Simulation summary

With r²SCAN, we obtain for UGeS (P4/nmm, #129) a volumetric mass density of 8.97 g/cc, a formation energy with respect to competing phases of -13 meV atom⁻¹, an E_coh of 5.33 eV per atom and an electronic density of states at the Fermi level N(E_F) of 0.91 per eV per atom. When it is measured, the density is 9.43 g/cm³ (tetragonal, X-ray density).
With r²SCAN, we obtain for Th2(Te2O6)(SO4)2 (P2_1/c, #14) a mean atomic volume of 14.6 A^3/atom. As measured, Th2(Te2O6)(SO4)2 (P21/c) has a volume of 13.85 Å³/atom (100 K, diffraction).
Calculations on La2MnGaO6 (P21/c) with r2SCAN+U yield a max. atomic moment of 3.34 μ_B, a μ_0M of 0.39 T and an E(lowest non-FM order) − E(FM) of 4.8 meV per magnetic atom.
With r²SCAN, we obtain for Tl8Bi2O7 (thallium bismuth oxide) (P2, #3) a calculated minimum direct energy gap of 0.93 eV.
With PBE, we obtain for SrNiO2 (strontium nickel oxide) (Cmcm, #63) a max. atomic moment of 0.41 μ_B, a μ_0M of 0.10 T, an abs((N_↑ − N_↓)/(N_↑ + N_↓)) at E_F of 43 % and an E(lowest non-FM order) − E(FM) of 0.0 meV per magnetic atom.
Calculations on Tm2Au (Pnma) with r²SCAN yield an enthalpy of formation of -0.76 eV per atom.
Calculations on Pb3Fe2F10 (lead iron fluoride) (Immm, #71) with r²SCAN yield a magnetization M of 0.00 μB/atom.
Calculations on MgMn3N (magnesium manganese nitride) (Pm-3m, #221) with r²SCAN yield an enthalpy of formation of -0.28 eV per atom.
Calculations on LaTeBr (P4/nmm) with HSE06 yield a calculated minimum direct energy gap of 1.16 eV.
With r²SCAN, we obtain for NiRhZnGa intermetallic (F-43m, #216) an enthalpy of formation of -0.48 eV per atom.
Calculations on Na7Sb6S13 (R-3) with r²SCAN yield a mean atomic volume of 23.0 A^3/atom.
Calculations on BeCN2 (R-3c) with r²SCAN yield a volumetric mass density of 2.07 g/cc, a formation energy with respect to competing phases of 167 meV atom⁻¹ and an E_coh of 5.68 eV per atom.
With r2SCAN+rVV10, we obtain for KGeTaS5 (P-1) an enthalpy of formation of -0.99 eV per atom.
Calculations on Tl2AlF5 (thallium aluminum fluoride) (P4/mmm, #123) with r²SCAN yield a volumetric mass density of 6.06 g/cc and an E_coh of 4.44 eV per atom.
With PBE, we obtain for ScTa4WPt2 intermetallic (P-4m2, #115) an enthalpy of formation of -0.36 eV per atom.
With r²SCAN, we obtain for Y2Co3Zn14 intermetallic (R-3m, #166) a max. atomic moment of 1.52 μ_B, a μ_0M of 0.00 T, an abs((N_↑ − N_↓)/(N_↑ + N_↓)) at E_F of 0.0 % and an E(lowest non-FM order) − E(FM) of -20 meV per magnetic atom.
Calculations on NaCuSe (P4/nmm) with a fit to the RPA's screening (on r2SCAN's bands) yield a range-separation parameter of 1.21 Å⁻¹.
With a learned potential, on a structure that the potential relaxed and DFT didn't, we obtain for CuZnS2 (copper zinc sulfide) (R3m, #160) a MLIP-relaxed volume (no DFT relaxation) of 18.29 A^3/atom, a ΔE_f with both energy and relaxation from an ML potential instead of DFT of -0.522 eV per atom and a machine-learned force field energy above the hull of competing phases (MLFF-optimised geometry, not optimised by DFT) of 120 meV atom⁻¹.
Calculations on LiFe2NbO6 (lithium iron niobium oxide) (Fdd2, #43) with r²SCAN yield an enthalpy of formation of -2.12 eV per atom.
With r²SCAN, we obtain for Cs2AgAuO2 (cesium silver gold oxide) (Fmmm, #69) a magnetization M of 0.00 μB/atom.
Calculations on Ca5Pd2Pb intermetallic (I4/mcm, #140) (nonmagnetic calculation) with r²SCAN yield an enthalpy of formation of -0.66 eV per atom.
With r²SCAN, we obtain for KCdGaS3 (potassium cadmium gallium sulfide) (P222_1, #17) a calculated band gap of 2.19 eV.
With r²SCAN, we obtain for Ra2Fe2O5 (I4/mmm) a mean atomic volume of 15.2 A^3/atom.
Calculations on TlSrPbTaO6 (R3, #146) with r²SCAN yield a B of 115 GPa, a shear modulus of 45 GPa and an elastic modulus of 119 GPa.
Calculations on Si2CO6 (R-3m, #166) with r²SCAN yield a magnetization M of 0.00 μB/atom.
With PBE, we obtain for Ta5ReB4 (tantalum rhenium boride) (P4/m, #83) a volumetric mass density of 15.22 g/cc, a formation energy with respect to competing phases of 48 meV atom⁻¹, an E_coh of 8.04 eV per atom and an electronic density of states at the Fermi level N(E_F) of 0.24 per eV per atom.
With PBE, we obtain for CsMgP (cesium magnesium phosphide) (P6_3/mmc, #194) a mean atomic volume of 33.0 A^3/atom.
With PBE, we obtain for BaCa2Br6 (barium calcium bromide) (P-31m, #162) an enthalpy of formation of -2.10 eV per atom.
Calculations on MnRuAl2 (Fm-3m) with r²SCAN yield a magnetization M of 0.84 μB/atom.
With derived from VASP (r2SCAN) and from the RPA on formation and cohesion (on r2SCAN's orbitals), we obtain for NaVN2 (sodium vanadium nitride) (Pna2_1, #33) a ΔE_f(RPA) − ΔE_f(DFT) of 0.28 eV per atom.
With PBE, we obtain for holmium monosulfide (Fm-3m, #225) a mean atomic volume of 20.7 A^3/atom. In the lab, it shows a volume of 20.40 Å³/atom (diffraction).
With r2SCAN+rVV10, we obtain for Pb2Bi2Se5 (lead bismuth selenide) (P-3m1, #164) an enthalpy of formation of -0.54 eV per atom.